Calculated properties

With GW (G₀W₀@PBE), we obtain for rhombohedral In1 O3 Y1 (R32) a theoretical band gap of 4.05 eV. Experiment gives In1 O3 Y1 (P63cm) a band gap of 3.8 eV (powder, diffuse reflectance edge).
Calculations on a nanosheet of In4 S1 Se3 (+1.6% biaxial strain in its plane) with PW91 yield a theoretical band gap of 1.29 eV.
With DFT (PBEsol), we obtain for cubic Br1 In1 (Pm-3m) a theoretical band gap of 0.59 eV. Measurements on Br1 In1 (Cmcm) find a band gap of 2.13 eV (an indirect exciton gap, at 2 K, by wavelength-modulated absorption, on a single crystal).
With DFT (r2SCAN), we obtain for monoclinic As1 In2 P1 (Cm) a theoretical band gap of 0.31 eV.
Calculations on tetragonal O6 Sn1 Sr2 Zr1 (I4/m) with DFT (r2SCAN) yield a theoretical band gap of 4.80 eV.
Calculations on cubic F6 Ni1 Zr1 (Fm-3m) with DFT (PBE) yield a theoretical band gap of 1.67 eV.
With hybrid DFT (HSE06), we obtain for Ge3HfSn2O9 (P4mm) a theoretical band gap of 2.75 eV.
With PBE0@PBE, we obtain for monoclinic In2 O4 Pb1 (Cc) a theoretical band gap of 4.37 eV.
Calculations on SnNbTe4 (P-6m2) with rev-vdW-DF2 yield a theoretical band gap of 0.00 eV.
Calculations on HfZrO4 (P-4m2) (+0.8% uniaxial strain along [001]) with DFT (PBE) yield a theoretical band gap of 4.31 eV.
Calculations on rhombohedral As1 Br1 Na1 Y1 (R3m) (at 8 GPa) with DFT-LDA yield a theoretical band gap of 1.41 eV.
Calculations on tetragonal C1 N1 Nb2 (P4/mmm) (-1% biaxial strain in the (001) plane) with DFT (PBEsol) yield a theoretical band gap of 0.00 eV.
With revTPSS, we obtain for bcc W a theoretical band gap of 0.00 eV. In the lab, it shows a band gap of 0 eV (a metal, no gap).
Calculations on monoclinic Al3 N4 Y1 (Cm) with B3LYP yield a theoretical band gap of 4.26 eV.
With DFT (r2SCAN), we obtain for tetragonal Ge1 Si1 Ti2 (P4/mmm) a theoretical band gap of 0.00 eV.
With HSEsol, we obtain for a sheet of Sn2S3Se a theoretical band gap of 1.78 eV.
Calculations on tetragonal Pb3 Se4 Sn1 (P4/mmm) (+2.4% uniaxial strain along [110], other dimensions held) with hybrid DFT (HSE06) yield a theoretical band gap of 0.45 eV.
Calculations on a nanosheet of Ge1 Te1 with DFT (r2SCAN) yield a theoretical band gap of 1.03 eV.
With PBE+D3(BJ), we obtain for rhombohedral Bi1 Na1 S2 (R-3m) (-0.5% biaxial strain in the (0001) plane) a theoretical band gap of 1.49 eV. As measured, Bi1 Na1 S2 (alloy, Fm-3m) has a band gap of 1.4 eV (nanostructure, optical absorption).
With DFT (r2SCAN), we obtain for orthorhombic Ba4 Hf1 O12 Ti2 Zr1 (Amm2) (+2% biaxial strain in the (100) plane) a theoretical band gap of 2.80 eV.
Calculations on tetragonal Lu1 Nb1 O4 (P-4m2) with DFT (PBE) yield a theoretical band gap of 1.37 eV.
Calculations on hexagonal Bi1 Mg1 (P-6m2) with DFT-LDA yield a theoretical band gap of 0.00 eV.
Calculations on monoclinic In6 Se7 (P2_1/m) (+1% uniaxial strain along [100]) with DFT (r2SCAN) yield a theoretical band gap of 0.24 eV. When unstrained In6 Se7 (P21/m) is measured, the band gap is 0.77 eV (20 K, microtransmittance).
Calculations on CaZnO2 (R3m) with HSE06@PBE yield a theoretical band gap of 3.18 eV.